First-principles data

1. WMoS₂Se₂ (space group P3m1, trigonal), uniaxial strain ∥ [112̄0]: -2%: PET-OMat-S+D3(BJ) (machine-learned potential) strain energy 4.620 meV atom⁻¹, uniaxial stress (tension positive) -4.069 GPa
2. InB₇N₈ (space group Cmm2, orthorhombic): PBE+D3(BJ) density 3.193 g/cm³, ⟨dNN⟩ 1.492 angstrom, lattice parameter along the a axis 5.318 angstrom, b 12.94 angstrom, c-axis length 4.574 angstrom, average of the 3 shortest interatomic distances from the In site 1.871 angstrom
3. As2AlB3N6 (space group P3m1), at 2 GPa: GFN1-xTB (tight binding) average DOS within approximately ±0.4 eV of the Fermi level 0.223 states/eV per atom
4. Ru4GeSi (space group P-6m2), at 6 GPa: GGA-PBEsol lattice parameter along the a axis 4.173 angstrom, c-axis length 5.205 angstrom, density 10.68 g/cm³, ⟨dNN⟩ 2.460 angstrom, mean distance between the Ru site and its first-shell neighbors 2.664 angstrom
5. CaFe₂P₂ (space group I4/mmm, tetragonal): GGA-PBEsol average volume per atom 13.9 Å^3/atom [lab value: volume 14.84 Å³/atom (diffraction)]
6. LaN₃O₆ (space group R3m, rhombohedral), biaxial ε∥ = -1.2%, (0001) plane: B3LYP computed Eg 4.45 eV
7. ZrSiO₄ (space group I4₁/amd, tetragonal), biaxial ε∥ = +1.5%, (100) plane: GGA-PBEsol hole eff. mass (directional harmonic avg.) 2.323 m_e, strain energy 7.321 meV atom⁻¹, avg. in-plane stress (+ = tension) 7.326 GPa
8. FeCrSi₂ (space group P2₁, monoclinic), uniaxial strain ∥ [100]: +3%, transverse dimensions constant: GGA-PBE total magnetic moment per atom 0.35 μ_B/atom
9. GaNO4 (space group P3121): MACE-MPA-0 (machine-learned potential) (remark: without LO-TO splitting) highest Γ-point phonon frequency 915 cm^-1
10. BaSrHfZrO₆ (space group P4/nmm, tetragonal): SevenNet-0 (machine-learned potential) average volume per atom 14.8 Å^3/atom
11. AuCuSn₂ (space group P3m1, trigonal), biaxial ε∥ = -2.4%, (0001) plane: r²SCAN (remark: doubtful) strain energy 13.82 meV atom⁻¹
12. HfSeTe (space group P6̄m2, hexagonal): PBE+D3(BJ) average DOS within approximately ±0.2 eV of the Fermi level 0.347 states/eV per atom
13. CaRuO₃ (space group I4/mcm, tetragonal): revPBE average DOS within approximately ±0.2 eV of the Fermi level 0.714 states/eV per atom, spin polarisation of the electronic states near the Fermi level -32.66 %, highest spin magnetic moment among all atomic sites 0.287 Bohr magnetons
14. orthorhombic MgSiN₂: GGA-PBEsol lattice parameter along the a axis 5.276 angstrom, b 6.472 angstrom, c-axis length 4.994 angstrom, density 3.132 g/cm³, ⟨dNN⟩ 1.827 angstrom, minimum first-shell distance around Mg 2.070 angstrom [lab value: a = 5.272, b = 6.473, c = 4.986 Å (300 K, time-of-flight neutron powder diffraction, on the paper's own axes), density 3.12 g/cm³ (X-ray density, X-ray powder diffraction)]
15. TiIrO4 (space group I-4m2), -1% uniaxial strain along [110]: CHGNet 0.3.0 (machine-learned potential) average volume per atom 12.0 Å^3/atom
16. SnSi₃Ge₄ (space group Amm2, orthorhombic), biaxial ε∥ = -2%, (010) plane: GGA-PBE lattice parameter along the a axis 3.983 angstrom, b 8.232 angstrom, c-axis length 11.29 angstrom, density 4.429 g/cm³, ⟨dNN⟩ 2.432 angstrom, minimum first-shell distance around Ge 2.393 angstrom